DFT results

TiSi2 (space group Fm-3m) by LDA -> calculated band gap 0.0 eV; vs lab value: TiSi2 (Fddd): band gap 0 eV (a metal, no gap)
La2NCl3 (space group Ibam) by revTPSS -> calculated band gap 3.4 eV